DFT results

DFT-r2SCAN run on cubic CsCdCl3 (Pm-3m), +3% biaxial strain in the (001) plane finished: V/N = 30.3 Å^3/atom; vs experiment: unstrained CsCdCl3 (Pm-3m): volume 28.12 Å³/atom (diffraction)
rev-vdW-DF2 run on Hf₃ZrGeSi (#5) finished: V/N = 19.2 Å^3/atom
DFT-r2SCAN run on elemental tin (#12) finished: V/N = 36.8 Å^3/atom; vs experiment: Sn (I41/amd): volume 27.06 Å³/atom (298 K, diffraction)
DFT-PBEsol run on YNi (#63) finished: V/N = 19.3 Å^3/atom; vs experiment: YNi (Pnma): volume 20.34 Å³/atom (diffraction)
DFT-HSE06 run on Gd4O4SeS (C2/m) finished: V/N = 17.6 Å^3/atom
DFT-PBEsol run on CuAuBi₃ (#11) finished: V/N = 24.7 Å^3/atom
DFT-PBEsol run on MgY₂O₄ (#227) finished: V/N = 14.2 Å^3/atom
DFT-r2SCAN run on B2 MnPd (remark: not the ground state) finished: V/N = 15.1 Å^3/atom; vs experiment: volume 15.63 Å³/atom (diffraction)